First-principles data

Calculations on the (111) surface of La3Ge6N11 (P4bm) with r²SCAN (remark: may be polar) yield an E_surf of 1.50 J/m2.
With r²SCAN+rVV10, we obtain for chalcopyrite CuAlS2 (No. 122) a computed electronic band gap of 2.23 eV. In the lab, it shows a band gap of 3.49 eV (300 K, optical).